Compound  Space group  Case  Theory  Volume [Å³ per atom]  observed
gray As  R-3m  -  HSE06+D3(BJ)  20.2  volume 21.30 Å³/atom (4 K, diffraction)
Co3AgPt2Sb6  R-3  -  PET-OMat-S (machine-learned potential)  19.3  -
RaN2  C2/c  -1.5% isotropic strain within the (010) plane  DFT (r2SCAN)  19.9  -
GaAl4PSb4  R3m  -  MACE-MPA-0 (machine-learned potential)  27.8  -